First-principles data

- MoSi4TaTi2 (Pmm2, orthorhombic): r2SCAN density of states within about 0.2 eV of the Fermi level 0.387 states/eV per atom
- YNbO4 (P-4m2), at 6 GPa: LDA lattice constant a 3.488 Å, lattice constant c 5.203 Å, density 6.447 g/cm³, longest distance from O to its first shell of neighbours 2.501 Å, change in volume -2.820 % [measured: YNbO4 (β-fergusonite, C2/c) at ambient pressure: density = 5.57 g/cm³ (calculated from cell)]
- fluorite-type MgF2 (Fm-3m): revTPSS volume 10.0 Å³/atom [measured: MgF2 (P42/mnm): volume = 10.73 Å³/atom (diffraction)]
- Ge4SSe3 (P4/mmm, tetragonal): vdW-DF formation energy -0.28 eV/atom
- AlB2P2Sb (P3m1), at 5 GPa: PET-OMat-S+D3(BJ) (machine-learned potential) volume 15.8 Å³/atom
- GePt2 (P6_3/mmc, hexagonal), on the lattice of Ni2Ge: r2SCAN theoretical band gap 0.00 eV
- Ba2GaTaO6 (P4/mmm): PBE density 7.569 g/cm³, mean distance to the nearest neighbour 2.157 Å, lattice constant a 4.051 Å, lattice constant c 8.306 Å, mean distance from the Ta site to its 5 nearest neighbours 2.005 Å
- AlB5As6 (P-6m2): PBE+D3(BJ) density 3.768 g/cm³, mean distance to the nearest neighbour 2.035 Å, lattice constant a 3.525 Å, lattice constant c 21.73 Å, mean distance from the As site to its 3 nearest neighbours 2.035 Å
- Ga3In2Ti3 (P-6m2, hexagonal), on the lattice of Sc3In2Ga3: PBEsol density of states within about 0.2 eV of the Fermi level 0.820 states/eV per atom
- cubic LaAlO3 (Pm-3m), +2.25% biaxial strain in the (001) plane: LDA theoretical smallest direct gap 3.229 eV [measured: unstrained LaAlO3 (R-3c): band gap = 5.6 eV (single crystal, optical measurement)]
- Co4Fe2SbSi (R-3m, rhombohedral): MACE-MPA-0 (machine-learned potential) lowest optical phonon at the zone centre (negative if imaginary) 98.42 cm⁻¹
- GaIn2Sb3 (Cc, monoclinic), -1% biaxial strain in the (010) plane: PBE volume 33.8 Å³/atom
- Ge2IrNi3Si2 (Pm, monoclinic), +3% biaxial strain in the (001) plane: MACE-MPA-0 (machine-learned potential) energy relative to the unstrained cell 15.43 meV/atom, mean in-plane stress, positive in tension 5.792 GPa
- CoGeNa2O4 (Pmn2_1, orthorhombic), +2% biaxial strain in the (100) plane: PBEsol longest distance from Ge to its first shell of neighbours 1.797 Å, strain normal to the (100) plane -1.196 %
- Cr4FeMnO8 (Imm2, orthorhombic): PBE+U largest spin moment on one atom 4.570 μB
- K4AgAuSbAs (Cm): HSE06@PBE theoretical smallest direct gap 1.768 eV
- Pb2S3SeZn2 (P3m1, trigonal): PET-OMat-S (machine-learned potential) formation energy -0.52 eV/atom
- Bi2PbHfO6 (Pmm2): PBEsol formation energy -1.75 eV/atom
- AlGaO3 (R-3c, rhombohedral), on the lattice of InAlO3: PBE mean distance to the nearest neighbour 1.912 Å, mean distance from the Ga site to its 3 nearest neighbours 1.891 Å
- antifluorite Na2Se, +2% biaxial strain in the (110) plane: PET-OMat-S (machine-learned potential) energy relative to the unstrained cell 3.199 meV/atom, mean in-plane stress, positive in tension 0.915 GPa
- O6SnSr2Zr (P4/m, tetragonal), +0.5% biaxial strain in the (110) plane: HSE06@PBE theoretical band gap 5.11 eV
- In3N4Y (Pmmm, orthorhombic): AM05 (remark: doubtful) density of states within about 0.2 eV of the Fermi level 0.014 states/eV per atom
- As4Ga3In (Amm2, orthorhombic), +3% biaxial strain in the (001) plane: r2SCAN (remark: without LO-TO splitting) highest zone-center phonon 243 cm-1
- In4SSe3 (P3m1, trigonal): PBE+D3(BJ) bulk modulus 28 GPa
- lithium niobite (LiNbO2), -0.5% biaxial strain in the (0001) plane: WC energy relative to the unstrained cell 0.779 meV/atom, mean in-plane stress, positive in tension -2.653 GPa
- InN3ScY (Imm2, orthorhombic): r2SCAN (remark: doubtful) hole mass (harmonic mean over directions) 0.632 m_e
- AlInS3 (Cm, monoclinic), -3% uniaxial strain along [010]: PBE+D3(BJ) lattice constant a 6.341 Å, lattice constant b 3.565 Å, lattice constant c 8.985 Å, density 3.892 g/cm³, mean distance to the nearest neighbour 2.397 Å, shortest distance from In to its first shell of neighbours 2.455 Å
- zinc-blende CuF: WC (remark: doubtful: it includes the strain energy of another functional's geometry) energy relative to the I4/mmm structure 76.10 meV/atom
- CdS6Zn5 (P3m1, trigonal), +3% biaxial strain in the (0001) plane: GLLB-SC electron effective mass 0.19 m_e
- Nb3P (I-42m), at 10 GPa: PBEsol lattice constant a 10.03 Å, lattice constant c 4.899 Å, density 8.351 g/cm³, mean distance to the nearest neighbour 2.526 Å, shortest distance from P to its first shell of neighbours 2.515 Å, longest distance from P to its first shell of neighbours 2.544 Å [measured: Nb3P (P42/n) at ambient pressure: density = 7.875 g/cm³ (X-ray)]
- Ni3V13 (P4/mmm, tetragonal): MACE-MPA-0 (machine-learned potential) bulk modulus 197 GPa
- Al5As3P2 (R3m, rhombohedral): LDA theoretical smallest direct gap 1.999 eV